## orthorhombic MnFeNi2 [Pmmm], -0.75% biaxial strain parallel to (010)
GGA-PBEsol results
V/N: 11 Å³ per atom

## trigonal GaAlNAs [P3m1], -1.6% biaxial strain parallel to (0001)
GGA-PBEsol results
DOS within ~0.2 eV of E_F: 0.155 states/eV per atom
E_strained − E_unstrained: 5.565 meV/atom
mean in-plane stress σ_∥ (positive = tensile): -3.177 GPa

## CoCl2 [C2/m]
rVV10 results
calculated band gap: 0.4 eV
experiment: CoCl2 (R-3m): optical gap = 3.35 eV (single crystal, charge-transfer absorption edge)

## tetragonal CaCuNiP2 [I-4m2]
MACE-MPA-0 (machine-learned potential) results
V/N: 15 Å³ per atom

## tetragonal CPb3 [P-4m2], +1% biaxial strain parallel to (001)
PET-MAD-S 1.6 (machine-learned potential) results
V/N: 28 Å³ per atom

## rhombohedral KInS2 [R-3m], +1.5% biaxial strain parallel to (0001)
GGA-PBEsol results
effective mass of electrons: 0.20 m_e

## Cs3RbF4 [Cmmm], -1.5% uniaxial strain along [100]
PBE0@PBE results
calculated band gap: 8.0 eV

## trigonal GeSc4Te7 [P-3m1]
r2SCAN+rVV10 results
V/N: 29 Å³ per atom